DFT results

| Compound | Symmetry | System | Theory | Remark | Result | experimental value |
|---|---|---|---|---|---|---|
| Rb2AgBiCl6 | Fm-3m | - | optB86b-vdW | - | volume per atom 30.5 Å^3/atom | - |
| Tb2PtZn | #225 | - | r2SCAN meta-GGA | - | ΔE_f -0.86 eV atom⁻¹ | - |
| SiCCl3F3 (11-1) | #12 | - | r2SCAN meta-GGA | - | surface energy per unit area 0.02 J m⁻² | - |
| Mg2SnSe4 | #62 | - | HSE06 hybrid DFT | - | calculated electronic band gap 2.36 eV | - |
| Ca3Ga3NbSi2O14 (calcium niobium gallium silicate) | #150 | - | HSE06 hybrid DFT | - | net magnetization 0.00 Bohr magnetons per atom | - |
| Bi2Ti4O11 (bismuth tetratitanate) | #12 | - | r²SCAN+rVV10 | - | volume per atom 12.1 Å^3/atom | volume 12.24 Å³/atom (diffraction) |
| AgRhO2 | #194 | - | r²SCAN+U+rVV10 | - | bulk modulus B_0 170 GPa | - |
| Hf4NiGe4 | #12 | - | r2SCAN meta-GGA | - | elastic shear modulus 86 GPa; Young's modulus 216 GPa | - |
| Fe6CoAl (112) | #123 | - | r2SCAN meta-GGA | - | surface energy per unit area 2.41 J m⁻² | - |
| Y3Ag | #62 | - | r2SCAN meta-GGA | - | net magnetization 0.00 Bohr magnetons per atom | - |
| AgNi7Ta16O48 | P-1 | - | r²SCAN+U | - | elastic shear modulus 91 GPa; Young's modulus 238 GPa | - |
| RuCd8Ge7P16 | #82 | - | r²SCANh | - | density ρ 4.69 g/cm³; energy above the convex hull of competing phases 68 meV atom⁻¹ | - |
| Bi4GeTe6S | #164 | - | r²SCAN+rVV10 | - | net magnetization 0.00 Bohr magnetons per atom | - |
| ZrNbO4F | #9 | - | derived from HSE06, and from the study of self-trapping (r²SCAN, with the carrier's self-interaction removed), with any spin-orbit correction | - | calculated E_g (incl. any SOC shift) − small electron polaron level depth 3.53 eV | - |
| Hg4CdSe5 | I-4m2 | - | DFT (PBEsol) | - | calculated electronic band gap 0.00 eV | - |
| LuMoO4 | #15 | - | r2SCAN meta-GGA | - | bulk modulus B_0 174 GPa | - |
| Cs3LaF6 | #12 | - | DD-r²SCANH with spin-orbit coupling | - | lowest direct band-to-band transition energy minus band gap in DD-r2SCANH 0.00 eV | - |
| Heusler Co2NbAl | #225 | - | r²SCAN+rVV10 | - | bulk modulus B_0 206 GPa | - |
| FeSb2 | Pnnm | - | r²SCAN+rVV10 | - | density ρ 7.98 g/cm³; E_coh per atom 3.45 eV atom⁻¹; D(E_F) 0.289 per eV per atom | density 8.27 g/cm³ (seinajokite, marcasite type) |
| Ag2HgGeTe4 | #82 | - | HSE06 hybrid DFT | - | calculated direct gap E_g^dir 0.54 eV | - |
| Fe6AlGe | P4/mmm | (111) surface | r2SCAN meta-GGA | - | surface energy per unit area 2.07 J m⁻² | - |
| Sr3Ga2N4 | #15 | - | PBEsol ΔSCF, scaled to measurement | - | estimated energy of the first Ce³⁺ 4f–5d absorption band 2.21 eV | - |
| PbCl2-type barium chlorobromide | - | - | r²SCAN+rVV10 | - | volume per atom 32.3 Å^3/atom | - |
| Ta5GaSn2 (111) | #140 | - | r2SCAN meta-GGA | perhaps lowered by a distortion | surface energy per unit area 2.03 J m⁻² | - |